Calculated properties

* AuRb in No. 225: DFT (r2SCAN) V/N 42.2 A^3/atom; vs expt.: AuRb (Pm-3m): volume = 34.64 Å³/atom (diffraction)
* ZrW2Mo2C5 in P3m1: DFT-PBEsol V/N 10.7 A^3/atom
* AsBa2I in No. 166: DFT-PBEsol V/N 40.1 A^3/atom
* Cl3IInNaRb2 in No. 6: DFT (r2SCAN) V/N 35.5 A^3/atom
* BGaP2 in No. 160, +3% uniaxial strain along [1-100]: DFT (LDA) V/N 15.8 A^3/atom
* Zr2PdNi3In2 in P-4m2: DFT (r2SCAN) V/N 16.1 A^3/atom
* AsBeCs in No. 194: vdW-DF3-opt1 V/N 25.7 A^3/atom
* CuNi3 in No. 123: DFT (r2SCAN) V/N 10.7 A^3/atom